DFT results

Within PBEsol, Sr2ZrPbO6 in P4/mmm (remark: doubtful: it includes the strain energy of another functional's geometry) is found to have a formation energy per atom of -2.5 eV/atom. Within PBEsol, a two-dimensional crystal of indium monosulfide (InS) is found to have an E_vac − E_CBM of 4.5 eV. Within MACE-MPA-0 (machine-learned potential), Ba₂Sc₄ZrNbO₁₂ in Pm is found to have a K0 of 145 GPa. Within PBEsol+D3(BJ)-ATM, CaMg₂Sb₂ in P3̄m1 is found to have an average volume per atom of 27 Å3/atom. Experiment gives it a volume of 28.51 Å³/atom (diffraction).